tantalum(IV) telluride (P6₃/mmc), at the lattice parameters of VTe₂ | HSE06 hybrid DFT | theoretical band gap 0.0 eV; vs expt.: unstrained TaTe2 (C2/m): band gap = 0 eV (metallic, no gap)
TiZrCN (R3m), at the lattice parameters of HfZrCN | OFR2 | density of states within about 0.2 eV of the Fermi level 0.346 states/eV per atom | mean Fermi velocity 5.943 10⁵ m/s
LaLuS2 (R3m) | DFT (PBEsol) (remark: doubtful) | mean Fermi velocity 4.068 10⁵ m/s
C38-type manganese aluminum germanide, [001] axis strained by +2%, remaining dimensions unchanged | AM05 | net magnetic moment 0.7 μB/atom; vs expt.: unstrained MnAlGe (Cu2Sb type, P4/nmm): saturation moment per atom = 0.567 μB (spontaneous moment)
zinc orthogermanate (Cmmm), at the lattice parameters of Zn₂SnO₄ | r2SCAN meta-GGA (remark: doubtful: two programs disagree under PBEsol; without LO-TO splitting) | highest zone-center phonon frequency 642 cm-1; vs expt.: unstrained Zn2GeO4 (R-3): highest zone-centre phonon = 802 cm⁻¹ (micro-Raman)
HfZr₂Cu (P4/mmm) | HSE06 hybrid DFT | volume 20 Å³/atom
chalcopyrite zinc silicon diphosphide (I4̄2d), pressure: 2.5 GPa | HSE06 hybrid DFT | theoretical smallest direct gap 1.965 eV; vs expt.: ZnSiP2 (I-42d) at ambient pressure: smallest direct gap = 2.96 eV (300 K, electroreflectance)
Sc3WRu4 (P4/mmm) | HSE06 hybrid DFT | density of states within about 0.2 eV of the Fermi level 0.309 states/eV per atom | shear modulus (Hill average) 93.05 GPa | Young's modulus (Hill average) 237.5 GPa | elastic constant C11 330.0 GPa | elastic constant C12 114.1 GPa | elastic constant C13 96.08 GPa
HgInAlTe4 (I-4) | SCAN (remark: doubtful: it includes the strain energy of another functional's geometry) | formation energy -0.4 eV/atom
LiInSnTe₃Se (P1) | PBE0-1/3 | theoretical band gap 3.1 eV
bulk Janus 3R-MoSSe, -0.75% equibiaxial strain in (0001) | GAM | theoretical band gap 0.9 eV; vs expt.: MoSSe (P3m1): optical gap = 1.68 eV (film, 1 layer, photoluminescence)
Mn2CoIn (F-43m), -1.5% biaxial strain in the (111) plane | DFT (PBEsol) (remark: not the ground state) | density of states within about 0.2 eV of the Fermi level 0.997 states/eV per atom | mean Fermi velocity 2.387 10⁵ m/s | spin polarisation near the Fermi level -43.16 % | largest spin moment on one atom 3.284 μB | energy relative to the unstrained cell 5.067 meV/atom | mean in-plane stress, positive in tension -3.705 GPa